Calculated properties

At the BEEF-vdW level, MgHfNi₄ (F4̄3m) shows a density of states N(E) averaged over approximately EF ± 0.2 eV of 0.735 states/eV per atom, a Hill-averaged shear modulus GH of 70.07 GPa, a VRH-averaged elastic modulus E of 181.9 GPa, a second-order elastic constant C11 of 221.2 GPa, a second-order elastic constant C12 of 114.3 GPa and a second-order elastic constant C44 of 83.99 GPa. According to SCAN, Mo₂IrCo₅ (Amm2) has a density of states N(E) averaged over approximately EF ± 0.2 eV of 0.545 states/eV per atom, a spin polarization near the Fermi level of 18.69 % and a maximum spin magnetic moment on a single atom of 1.168 μ_B. According to DFT-r2SCAN, WMoN₂ (R3̄m) has a density of states N(E) averaged over approximately EF ± 0.2 eV of 0.706 states/eV per atom and a ⟨vF⟩ of 5.146 10⁵ m/s. At the r2SCAN-L level, NbAg₃ (P4/nmm) shows a density of states N(E) averaged over approximately EF ± 0.2 eV of 0.453 states/eV per atom. At the DFT-r2SCAN level, AgNiO₂ (C2/c) shows a density of states N(E) averaged over approximately EF ± 0.2 eV of 0.192 states/eV per atom, a spin polarization near the Fermi level of 99.77 % and a maximum spin magnetic moment on a single atom of 0.923 μ_B. In experiments on AgNiO2 (2H hexagonal, charge-ordered sqrt3 x sqrt3 cell, P6322), the ordered moment is 1.522 μB (for Ni, 4 K, neutron powder diffraction). According to OFR2, Mn₂OsSi (F4̄3m) has a density of states N(E) averaged over approximately EF ± 0.2 eV of 0.310 states/eV per atom, a ⟨vF⟩ of 2.329 10⁵ m/s, a spin polarization near the Fermi level of 84.65 % and a maximum spin magnetic moment on a single atom of 2.466 μ_B. At the optPBE-vdW level, FeNiAg₂ (P4mm) shows a density of states N(E) averaged over approximately EF ± 0.2 eV of 0.856 states/eV per atom, a ⟨vF⟩ of 2.660 10⁵ m/s, a spin polarization near the Fermi level of -66.54 %, a maximum spin magnetic moment on a single atom of 2.813 μ_B, a MAE (positive for easy axis) of -0.014 meV atom⁻¹ and a magnetocrystalline anisotropy energy density (positive for an easy axis) of -0.154 MJ/m³. According to DFT-PBEsol, Ta₅Cr₄Co (P4/mmm) has a density of states N(E) averaged over approximately EF ± 0.2 eV of 0.780 states/eV per atom. According to PBEsol+SOC, RuCoCuAl (P4mm) (under +1.5% shear between [001] and [110]) has a density of states N(E) averaged over approximately EF ± 0.2 eV of 1.177 states/eV per atom, a maximum spin magnetic moment on a single atom of 1.021 μ_B and a maximum absolute local orbital moment of 0.066 μ_B. According to DFT-r2SCAN, Rh₈Cu (I4/mmm) (under +3% shear between [001] and [100]) has a density of states N(E) averaged over approximately EF ± 0.2 eV of 1.641 states/eV per atom, an energy difference ΔE with respect to the unstrained lattice of 5.963 meV atom⁻¹ and a tangential stress of 4.650 GPa. At the AM05 level, SrPtCd₆ (P4/mmm) shows a density of states N(E) averaged over approximately EF ± 0.2 eV of 0.501 states/eV per atom. At the DFT-HSE06 level, Ti₃SnO (Pm3̄m) shows a density of states N(E) averaged over approximately EF ± 0.2 eV of 0.464 states/eV per atom, a spin polarization near the Fermi level of 1.68 % and a maximum spin magnetic moment on a single atom of 0.874 μ_B. According to revTPSS, Nb₃MoRu₂ (P4/mmm) ([001] axis strained uniaxially by +1.5%) (remark: doubtful: the k-mesh, or the interpolation on it, may be too coarse) has a density of states N(E) averaged over approximately EF ± 0.2 eV of 0.786 states/eV per atom. According to DFT-PBEsol, Fe₃Ir₄ (I4/mmm) (remark: doubtful) has a density of states N(E) averaged over approximately EF ± 0.2 eV of 1.149 states/eV per atom. According to DFT (LDA), Sn₆SiGe₃ (Imm2) (at 1 GPa) has a density of states N(E) averaged over approximately EF ± 0.2 eV of 0.109 states/eV per atom. According to DFT-PBEsol, Ti₂S₃ (R3̄) has a density of states N(E) averaged over approximately EF ± 0.2 eV of 0.564 states/eV per atom. According to DFT-PBEsol, Nb₃Si₂ (P4/mbm) ((100) biaxial strain, ε∥ = +1.6%, ε⊥ = 0) has a density of states N(E) averaged over approximately EF ± 0.2 eV of 0.700 states/eV per atom, an energy difference ΔE with respect to the unstrained lattice of 10.25 meV atom⁻¹ and an avg. in-plane stress (+ = tension) of 6.939 GPa. At the DFT-PBEsol level, Au₂Ag₃ (R3̄m) shows a density of states N(E) averaged over approximately EF ± 0.2 eV of 0.265 states/eV per atom. According to WC, Ta₃Pd (Pm3̄n) has a density of states N(E) averaged over approximately EF ± 0.2 eV of 1.036 states/eV per atom. At the DFT-r2SCAN level, MnRhSi₂ (P2₁) (with the lattice vectors of MnCoSi₂) shows a density of states N(E) averaged over approximately EF ± 0.2 eV of 0.355 states/eV per atom. According to SOGGA, Ag6Au2In (Immm) (on the lattice of Cu2Ag6In) has a density of states N(E) averaged over approximately EF ± 0.2 eV of 0.282 states/eV per atom. According to MN12-SX, Mg₃Y₃RhAgAu (P6̄) has a density of states N(E) averaged over approximately EF ± 0.2 eV of 0.691 states/eV per atom. According to DFT (LDA), Ga5NAs2Sb2 (R3m) has a density of states N(E) averaged over approximately EF ± 0.2 eV of 0.138 states/eV per atom. At the DFT-PBEsol level, SmSnO (P4/nmm) (with the lattice vectors of LuSnO) shows a density of states N(E) averaged over approximately EF ± 0.2 eV of 2.506 states/eV per atom, a spin polarization near the Fermi level of 86.44 %, a Hill-averaged shear modulus GH of 37.04 GPa, a VRH-averaged elastic modulus E of 98.55 GPa, a second-order elastic constant C11 of 131.6 GPa and a second-order elastic constant C12 of 85.64 GPa.